r2SCAN predicts that Sr$_2$Au$_4$Sn$_3$Bi [P$\bar{4}$m2] has an atomic volume of 26.0 Å³/atom.
r2SCAN+rVV10 gives Ba$_5$Sb$_4$ [Cmce] an atomic volume of 40.7 Å³/atom.
r2SCAN+U gives Na2Fe(SO4)2·4H2O [P21/c] an atomic volume of 9.9 Å³/atom.
r2SCAN predicts that Ca2PdZn3Ge4 [P-4m2] has an atomic volume of 19.0 Å³/atom.
r2SCAN predicts that TaNbW$_2$B$_4$ [Pmm2] has an atomic volume of 10.8 Å³/atom.
r2SCAN predicts that HfMn$_4$Ni$_{15}$ [P4/mmm] has an atomic volume of 11.5 Å³/atom.
r2SCAN predicts that LaRh$_4$Cu [P$\bar{6}$m2] has an atomic volume of 16.9 Å³/atom.
r2SCAN+rVV10 predicts that Cd3MnS4 [P-43m] has an atomic volume of 24.1 Å³/atom.
r2SCAN gives holmium scandate (HoScO$_3$) [Pnma] an atomic volume of 12.1 Å³/atom. In experiments on it, the volume is 12.26 Å³/atom (diffraction).
r2SCAN gives Ca3YGa4 [P4/mmm] an atomic volume of 23.8 Å³/atom.
r2SCAN+rVV10 gives KAgCdS$_2$ [P2/c] an atomic volume of 25.5 Å³/atom.
r2SCAN gives Ca$_2$Rh$_3$Bi [R$\bar{3}$m] an atomic volume of 19.8 Å³/atom.
r2SCAN gives Rh$_3$ZnGa$_2$ [P$\bar{3}$m1] an atomic volume of 13.4 Å³/atom.
r2SCAN gives MnPdAu$_2$ [I$\bar{4}$m2] an atomic volume of 16.2 Å³/atom.
r2SCAN+rVV10 predicts that CsRb$_2$Ba$_2$Br$_7$ [Imm2] has an atomic volume of 45.6 Å³/atom.
r2SCAN gives V$_7$W$_2$Mo$_2$ [C2/m] an atomic volume of 14.2 Å³/atom.
r2SCAN+rVV10 predicts that CsLa2CuTeSe3 [Cmcm] has an atomic volume of 31.5 Å³/atom.
r2SCAN gives Ca$_5$AuGa$_4$ [P4/mmm] an atomic volume of 24.1 Å³/atom.
r2SCAN gives Ca$_2$Pt$_3$CuGe$_4$ [P$\bar{4}$m2] an atomic volume of 18.5 Å³/atom.
r2SCAN predicts that SrCrTeO$_6$ [P312] has an atomic volume of 13.6 Å³/atom.
r2SCAN predicts that LuNi$_2$Ge$_2$ [I4/mmm] has an atomic volume of 15.4 Å³/atom.
r2SCAN+rVV10 predicts that Rb$_2$Sn$_2$Te$_3$ [C2/c] has an atomic volume of 39.3 Å³/atom.
r2SCAN gives MnTiVSe$_4$ [Cm] an atomic volume of 20.4 Å³/atom.
r2SCAN gives Pt$_2$ZnAl$_2$ [P4/mbm] an atomic volume of 15.3 Å³/atom.